At the r2SCAN+rVV10 level, orthorhombic TbMgRhIn₃ (No. 51) (remark: 4f moments left out) shows a net magnetic moment of 0.00 μB/atom. According to HSE06, tetragonal AgCuMgSiS₄ (No. 82) has a formation energy of -0.82 eV/atom. At the r2SCAN+rVV10 level, a (100)-oriented monoclinic TaOI₂ surface (No. 12) shows a surface energy of 0.14 J/m2. According to r2SCAN+rVV10, rhombohedral BiSc₃Ge₁₂Se₁₈ (No. 148) has a density of 5.41 g/cm³, an energy above competing phases of 58 meV/atom and a cohesive energy of 3.89 eV/atom. At the r2SCAN+rVV10 level, Hf2Be2PbTe2 (Cmmm) shows a formation energy of -0.47 eV/atom. At the r2SCAN level, a (022̄1)-oriented rhombohedral Lu₆MgPt₇ surface (No. 148) shows a work function of 3.57 eV. At the r2SCAN level, monoclinic Ag₄HgGe₂S₇ (No. 9) shows a volume of 22.7 Å³/atom. Experimentally, it has a volume of 22.32 Å³/atom (diffraction). According to r2SCAN+rVV10, a (001)-oriented orthorhombic TiNb₃S₆ surface (No. 51) has a surface energy of 1.34 J/m2. According to r2SCAN+rVV10, cubic SrBi₃Te₄ (No. 221) has a shear modulus of 12 GPa and a Young's modulus of 32 GPa. At the r2SCAN+rVV10 level, a (111)-oriented monoclinic Ag₂CdSiTeS₃ surface (No. 8) (remark: a learned potential puts a cut that couldn't be used 0.06 J/m² lower) shows a semilocal electron affinity of 4.49 eV and a semilocal ionisation energy of 5.43 eV. At the a fit to the RPA's screening (on r2SCAN's bands) level, Na3SrTaO5 (P-1) shows an inverse range of the screening of 1.34 Å⁻¹. At the derived from HSE06, and from the study of self-trapping (r2SCAN, with the carrier's self-interaction removed), with any spin-orbit correction level, triclinic Mg₃Zn₁₅Ge₂F₄₀ (No. 1) shows a calculated band gap, with any spin-orbit shift, less the depth of the self-trapped hole's level of 1.53 eV. According to r2SCAN+rVV10, against HSE06's band edges, interstitial H in TbCuS2 (P21/c) (remark: 4f levels left out) has a defect's donor level, below the conduction-band bottom of 0.98 eV, a defect's acceptor level, above the valence-band top of 1.20 eV and a defect's deepest level, from the nearer band edge of 0.98 eV. According to PBEsol, tetragonal Nb₂S (No. 129) has a formation energy of -0.72 eV/atom. At the r2SCAN+rVV10 level, a (110)-oriented tetragonal Ba₄TiBi₄ surface (No. 137) shows a surface energy of 0.38 J/m2. At the r2SCAN level, rhombohedral TiTaP₂ (No. 166) shows a formation energy of -0.77 eV/atom. According to DD-r2SCANH with spin-orbit coupling, tetragonal LiBaAl₃N₄ (No. 87) has an excess of the least direct gap over the band gap by DD-r2SCANH of 0.22 eV. According to r2SCAN, trigonal NiW₄S₈ (No. 164) has a volume of 17.5 Å³/atom. At the r2SCAN level, monoclinic aluminum orthoarsenate (No. 13) shows a density of 5.22 g/cm³, an energy above competing phases of 34 meV/atom and a cohesive energy of 5.11 eV/atom. Experimentally, AlAsO4 (alarsite, P3121) has a density of 3.32 g/cm³. At the r2SCAN level, a (311)-oriented orthorhombic lanthanum oxycyanamide surface (No. 64) shows a semilocal ionisation energy of 5.10 eV and a semilocal electron affinity of 1.15 eV. According to r2SCAN+U+rVV10, orthorhombic Sr₂NiF₆ (No. 61) has a shear modulus of 34 GPa and a Young's modulus of 86 GPa. At the RPBE level, the (001) surface of Li2NiZnSb2 (Pna21) shows an adsorption energy of H by RPBE of 0.32 eV. At the RPA on RPBE's orbitals, for r2SCAN+rVV10's lowest face level, hexagonal AcSi₂ (No. 191) shows a surface energy by the RPA of 0.82 J/m². According to r2SCAN, triclinic CoSc₄AlNb₆O₂₄ (No. 2) has a density of 5.01 g/cm³ and a cohesive energy of 6.74 eV/atom.